Computed values

Task: estimate the AM05 result for orthorhombic GeSi in Pmma (-2% biaxial strain in the (010) plane).
Answer: volume 20.9 Å³ per atom

Task: estimate the HSE06 hybrid DFT result for hexagonal AlBNSb in P-6m2.
Answer: calculated band gap 0.00 eV

Q: What does DFT (PBE) give for Al3AsSb2 in P3m1 (-3% biaxial strain in the (10-10) plane) (remark: doubtful: the gap is so narrow that the bands may be inverted)?
A: The hole mass (harmonic mean over directions) is 0.198 m_e.

Task: estimate the HSE06@PBE result for a sheet of S3Sb2 (+1.2% uniaxial strain along a shortest lattice vector).
Answer: calculated band gap 1.14 eV

Q: What does PET-OMat-S (machine-learned potential) give for a sheet of Bi3SbTe6 (+0.5% biaxial strain in its plane)?
A: The energy relative to the unstrained cell is 0.322 meV/atom and the mean in-plane stress, positive in tension is 0.302 N/m.

Task: estimate the bond-order (force field) result for zinc-blende AsGa in F-43m (+3% uniaxial strain along [110]).
Answer: lowest optical phonon at the zone centre (negative if imaginary) 299.7 cm⁻¹

Task: estimate the PBE+D3 result for hexagonal In2SSe in P-6m2.
Answer: bulk modulus 30 GPa

Q: What does DFT (PBEsol) give for cubic InN in F-43m?
A: The shear modulus (Hill average) is 52.81 GPa, the Young's modulus (Hill average) is 140.3 GPa, the energy relative to the wurtzite structure is 11.06 meV/atom, the Poisson's ratio (Hill average) is 0.328, the Vickers hardness (empirical estimate) is 7.974 GPa and the longitudinal speed of sound in a polycrystal is 5.455 km/s.
Measurements on InN (P63mc) find a nanoindentation hardness of 8.8 GPa (295 K, nanoindentation on the basal faces).

Task: estimate the PBE+D3(BJ) result for hexagonal Ga2SeTe in P-6m2 (P-6m2 order with 35% unlike pairs).
Answer: energy relative to the P3m1 order with 40% unlike pairs 0.541 meV/atom

Q: What does DFT-LDA give for trigonal N3Sc2Y in P-3m1?
A: The formation energy is -2.28 eV per atom.

Task: estimate the DFT (PBE) result for monoclinic S4Tl2ZnZr in C2/m (+1% biaxial strain in the (001) plane).
Answer: electron effective mass 0.64 electron masses

Q: What does DFT (PBEsol) give for trigonal Al2CS in P3m1?
A: The elastic Debye temperature is 628.0 K.